Compound & Symmetry & System & lab value & Method & Remark & Result \\
\hline
AuPSe$_2$ & Pm, no. 6 & - & - & MS-B86bl & doubtful: the gap is so narrow that the bands may be crossed or inverted & calculated bandgap 0.09 eV \\
PdSe$_2$ & P2$_1$/c, no. 14 & - & PdSe2 (Pbca): volume = 21.20 Å³/atom (diffraction) & rVV10 & - & average volume per atom 22.7 Å³ per atom \\
Al$_4$In$_2$Sb$_3$As$_3$ & P3m1, no. 156 & - & - & PBEsol & - & formation energy -0.16 eV/atom \\
ScBrI2 & C2/m & - & - & r2SCAN+D3(BJ) & doubtful & electron band mass 1.05 m0 \\
InAlP2 & R3m & - & Al0.5In0.5P (alloy, F-43m): smallest direct gap = 2.61 eV (film, 6e+17 carriers per cm³, p-type cladding layer in laser structure, photoreflectance) & RS-DDH & - & calculated minimum vertical band gap 2.210 eV \\
Cu$_2$NiSi & I-4m2, no. 119 & - & - & PBEsol & - & average volume per atom 11.1 Å³ per atom \\
stannite CdAg$_2$GeSe$_4$ & I-42m, no. 121 & - & - & vdW-DF2 & - & average volume per atom 30.0 Å³ per atom \\
Cu$_2$MgGeTe$_4$ & I-42m, no. 121 & under 2 GPa pressure & - & HSE06 & - & average volume per atom 27.6 Å³ per atom \\